Crystal & Space group & System & Method & Remark & Result & measured \\
\hline
Cd$_3$ZnS$_3$Te & P3m1, trigonal & at 3 GPa & HSE06 & - & volume strain ε$_V$ -4.899 % & - \\
SrBi$_2$S$_4$ & R-3m, rhombohedral & - & r2SCAN+D3(BJ) & - & elastic constant C$_{13}$ 21.62 GPa; elastic constant C$_{33}$ 41.20 GPa; elastic constant C$_{44}$ 21.09 GPa; ν$_{VRH}$ 0.247 & - \\
Hf$_2$Nb$_5$ & I4/mmm, tetragonal & - & WC & - & computed energy gap 0.0 eV & - \\
VCo$_6$Ge & P4/mmm, tetragonal & under biaxial strain of -1% in the (001) plane & PBEsol & - & unit cell dimension a 3.517 angstrom; lattice parameter c 6.898 angstrom; density ρ 9.288 g cm⁻³; nearest-neighbor distance averaged over all atoms 2.455 angstrom; shortest center-to-vertex distance in the Co coordination polyhedron 2.447 angstrom; longest Co–X distance (X = first-shell neighbor) 2.487 angstrom & - \\
Ca$_2$LiGe$_3$Al$_4$ & P-4m2, tetragonal & - & r2SCAN & - & average DOS within approximately ±0.2 eV of the Fermi level 0.340 states/eV per atom & - \\
YCoGa$_5$ & P4/mmm, tetragonal & - & LDA & - & computed energy gap 0.0 eV & band gap 0 eV (a metal, no gap) \\
NbRu5Ge4 & P4/mmm & on the lattice of NbRu5Si4 & HSE06 & - & average DOS within approximately ±0.2 eV of the Fermi level 0.305 states/eV per atom & - \\
SrPd$_4$O$_8$ & R-3m, rhombohedral & under biaxial strain of -3% in the (0001) plane & PBEsol+DMFT & - & computed energy gap 0.7 eV & - \\
Ti$_3$Si$_5$C$_8$ & P3m1, trigonal & - & SCAN & doubtful: the smearing may have much effect on the result & electron band mass 1.19 m_0 & - \\
Nb2Ru5Al & Pmmm & - & LDA & - & average DOS within approximately ±0.2 eV of the Fermi level 0.905 states/eV per atom & - \\
MoPt$_2$Cu & I4/mmm, tetragonal & - & EAM (force field) & - & elastic constant C$_{44}$ 85.30 GPa; ν$_{VRH}$ 0.381; longitudinal sound speed in the polycrystalline material 4.138 km/s; aggregate shear-wave velocity V$_S$ 1.817 km/s; Debye temperature from elastic constants 251.9 K & - \\
Ti$_2$W$_5$ & Fmmm, orthorhombic & (001) in-plane biaxial strain of -2.25%, no out-of-plane cell relaxation & r2SCAN & - & nearest-neighbor distance averaged over all atoms 2.694 angstrom; shortest center-to-vertex distance in the Ti coordination polyhedron 2.694 angstrom; longest Ti–X distance (X = first-shell neighbor) 2.736 angstrom & - \\
In3GaS4Te2 & Cm & - & PET-OMat-S (machine-learned potential) & - & volume per atom 31 Å³ per atom & - \\
NaLi2Rh3S6 & R-3 & +0.8% uniaxial strain along [0001] & vdW-DF-cx & doubtful & electron band mass 0.39 m_0 & - \\
Co$_2$TaSi$_2$ & I4/mmm, tetragonal & under biaxial strain of -1.2% in the (100) plane & PET-OMat-S (machine-learned potential) & - & strain energy E$_s$ 3.985 meV atom⁻¹; direction-averaged in-plane stress σ$_{ip}$ (positive for tension) -4.087 GPa & - \\
V4Ta5 & I4/mmm & - & r2SCAN & - & density ρ 12.76 g cm⁻³; nearest-neighbor distance averaged over all atoms 2.691 angstrom; unit cell dimension a 9.548 angstrom; lattice parameter c 3.166 angstrom; mean first-shell distance at the Ta site 2.934 angstrom & - \\